Calculations on a sheet of As₂Se₃ with PBE0@PBE yield a CBM depth below vacuum of 4.06 eV.
Calculations on chalcopyrite AgGaSe2 [I-42d] (-3.6% biaxial strain in the (001) plane, other dimensions held) with PBE yield a strain energy of 27.16 meV per atom and an average of the two in-plane principal stresses (tension taken as positive) of -4.940 GPa.
With PET-MAD-S 1.6 (machine-learned potential), we obtain for ordered In₀.₅Sc₀.₅N [No. 122] a bulk modulus B of 135 GPa.
Calculations on GaLi₄BSb₂ [No. 166] (at 3 GPa) with PBE yield a volume change of -7.066 %.
With r2SCAN, we obtain for a sheet of Mo4SSeTe6 (remark: doubtful) a work function of 4.88 eV.
With LDA, we obtain for InAl2N3 [P3m1] (-4.5% biaxial strain in the (0001) plane) a V/N of 11.0 Å³ per atom.
Calculations on ZnPbMgS₃ [No. 156] with PBEsol yield a theoretical density of 5.607 g/cm3, a mean nearest-neighbor separation of 2.627 Å, an a of 3.766 Å, a lattice parameter c of 9.479 Å and a mean bond length between the Pb site and its 6 nearest neighbours of 2.910 Å.
Calculations on hexagonal diamond Si [No. 194] ((0001) in-plane biaxial strain of -0.75%) with PBEsol yield a lattice strain Δd/d_0 of the (0001) planes of 0.281 %.
With PBE, we obtain for Al₂AuTi₃Hf₃ [No. 38] a formation enthalpy of -0.26 eV per atom.
Calculations on Pd₂CaAs₂ [No. 139] ((001) in-plane biaxial strain of +1%) with PBEsol yield an a of 4.323 Å, a lattice parameter c of 10.03 Å, a theoretical density of 7.135 g/cm3, a mean nearest-neighbor separation of 2.648 Å, a minimum first-shell coordination distance d_min of Ca of 3.296 Å and a d_max from Ca to its first coordination shell of 3.311 Å. Experimentally, unstrained Pd2CaAs2 (ThCr2Si2-type, collapsed tetragonal, I4/mmm) has a = 4.282, c = 10.088 Å (powder XRD).
Calculations on D022 Al₃Nb [No. 139] (at 6 GPa) with LDA yield a V/N of 14.7 Å³ per atom.
Calculations on NbInP₂Br₂ [No. 10] with PBE+D3(BJ) yield an a of 6.069 Å, a lattice constant b of 3.513 Å, a lattice parameter c of 6.901 Å, a theoretical density of 4.885 g/cm3, a mean nearest-neighbor separation of 2.552 Å and a conventional unit-cell parameter β of 97.13 °.
With PET-OMat-S (machine-learned potential), we obtain for PdCo₃Fe₄ [No. 123] a VRH shear modulus G of 45.21 GPa, a VRH Young's modulus of 124.6 GPa, an elastic tensor component C11 of 185.7 GPa, an elastic tensor component C12 of 161.4 GPa, an elastic tensor component C13 of 163.8 GPa and an elastic tensor component C33 of 179.2 GPa.
With LDA, we obtain for ordered GaAs₀.₂Sb₀.₈ [No. 123] a V/N of 21.0 Å³ per atom.
Calculations on ilmenite-type ZnSiO3 [R-3] with rigid-ion Morse (force field) yield a VRH shear modulus G of 80.95 GPa, a VRH Young's modulus of 213.9 GPa, an elastic tensor component C11 of 378.7 GPa, an elastic tensor component C12 of 166.2 GPa, an elastic tensor component C13 of 83.62 GPa and an elastic tensor component C33 of 376.6 GPa.
With PBEsol, we obtain for V2N [I41/amd] an a of 3.966 Å, a lattice parameter c of 7.950 Å, a theoretical density of 6.156 g/cm3, a mean nearest-neighbor separation of 1.928 Å, a minimum first-shell coordination distance d_min of N of 1.928 Å and a d_max from N to its first coordination shell of 1.984 Å. Experiment gives V2N (P-31m) a density of 5.99 g/cm³ (specific gravity).